Simulation summary

Calculations on H4LiNa2Rh (#63) with r2SCAN yield a hole mass (along a) of 0.26 m_e, a hole mass (along b) of 22 m_e and a hole mass (along c) of 23 m_e.
Calculations on CrO8P2 (#15) with r2SCAN yield an elastic constant (C44) of 23.8 GPa, an elastic constant (C55) of 42.0 GPa, an elastic constant (C66) of 42.4 GPa, an elastic constant (C15) of 17.3 GPa, an elastic constant (C25) of -23.8 GPa and an elastic constant (C35) of 37.0 GPa.
With r²SCAN+rVV10, we obtain for HgLa5Te4 (#87) a reflectance (450 nm) of 21 %, a reflectance (550 nm) of 22 %, a reflectance (633 nm) of 38 % and a reflectance (650 nm) of 40 %.
Calculations on Mg3Pt2Zr2 (#166) with r2SCAN yield a states at the Fermi level of 0.50 per eV per atom.
With r2SCAN, we obtain for Ni12Sn3Ge (P4/mmm) a volume of 12.2 Å³/atom.
Calculations on H6KRb2Sc (#225) with r2SCAN yield a r2SCAN gap without the coupling of 3.44 eV.
Calculations on RhTi (#123) with r2SCAN yield an interband ε2 (3 eV) of 20 and an interband ε2 (5 eV) of 12.
With r²SCAN+U, we obtain for CoNi2O8V2 (#64) a calculated band gap of 2.54 eV.
Calculations on OsPr3 (#62) with r2SCAN yield a resistivity times mean free path along worst axis of 37.6 ×10⁻¹⁶ Ω m².
With r²SCAN+rVV10, we obtain for Bi2Cs2In2O (#12) an electron mass (along b) of 0.12 m_e, an electron mass (at 15° from a) of 0.57 m_e and an electron mass (at 15° from the normal to the ab plane) of 1.1 m_e.
With r2SCAN, we obtain for Ce2RhIr (P21/m) an interband ε2 (0.5 eV) of 45, an interband ε2 (0.75 eV) of 34, an interband ε2 (1 eV) of 34, an interband ε2 (1.25 eV) of 36, an interband ε2 (1.5 eV) of 31 and an interband ε2 (2 eV) of 28.
With HSE06, we obtain for dolomite-type B2BaO6Ti (#148) a calculated band gap of 4.24 eV.
Calculations on Co3Mn3O16V2 (#1) with r²SCAN+U yield a Curie temperature of 8.9 K, a mean field temperature of 71 K, a Curie Weiss temperature of 61 K and a magnon bandwidth of 45 meV.
With r2SCAN, we obtain for FeHf2Rh (#123) an interband ε2 (3 eV) of 15 and an interband ε2 (5 eV) of 12.
Calculations on H2O14PdS4 (#14) with r²SCAN+rVV10 yield a mean Bader basin volume (Pd) of 14.7 Å³, a mean Bader basin volume (H) of 1.2 Å³, a mean Bader basin volume (S) of 3.8 Å³ and a mean Bader basin volume (O) of 15.6 Å³.
Calculations on AlCaIn2Pd4 (#166) with r2SCAN yield a bulk modulus of 74 GPa.
Calculations on 6H-BaO3Ru with r2SCAN yield an elastic constant (C11) of 246 GPa, an elastic constant (C12) of 95.9 GPa, an elastic constant (C13) of 99.0 GPa, an elastic constant (C33) of 239 GPa and an elastic constant (C44) of 47.0 GPa.
Calculations on NbAuZnAl (Pmmm) with r2SCAN yield a nearest neighbours (Au–Zn) of 2.78 Å and a nearest neighbours (Nb–Al) of 2.78 Å.
Calculations on recoil-free γ-ray resonance absorption by iridium-193 in Hf4Ir3Mn (#139) with r2SCAN yield a mean isomer shift against Ir metal of 1.49 mm/s.
With r²SCAN+rVV10 shifted to the HSE06 gap, we obtain for Ag2Cd3Cl8 (#12) a refractive index at long wavelengths of 1.88, an electronic permittivity of 3.54, a refractive index at 589 nm of 1.92, a birefringence at long wavelengths of 0.037, a birefringence at 589 nm of 0.039 and a Abbe number of 32.
Calculations on Ba8Pt2RhZn (#10) with r2SCAN yield an electrons per atom (filled shells, Ba 5p) of 6.0, a band centre from the Fermi level (filled shells, Ba 5p) of -14.20 eV, an electrons per atom (filled shells, Rh 4d) of 9.1, a band centre from the Fermi level (filled shells, Rh 4d) of -1.70 eV, an electrons per atom (filled shells, Pt 5d) of 9.5 and a band centre from the Fermi level (filled shells, Pt 5d) of -2.91 eV.
Calculations on In2NpO8Tl (#65) with r²SCAN shifted to the HSE06 gap with spin–orbit coupling yield a refractive index at long wavelengths of 2.22, an electronic permittivity of 4.92, a refractive index at 589 nm of 2.34, a birefringence at long wavelengths of 0.181, a birefringence at 589 nm of 0.220 and an onset of direct absorption at 1 per μm of 2.50 eV.
Calculations on smithite (AgAsS2) (C2/c) with HSE06 yield a calculated least direct gap of 2.50 eV and a calculated band gap with spin-orbit coupling of 2.41 eV. Experiment gives it a band gap of 1.95 eV (powder, diffuse reflectance absorption edge).
With r2SCAN, we obtain for AgAu3Sc2 (#99) a bulk modulus of 122 GPa.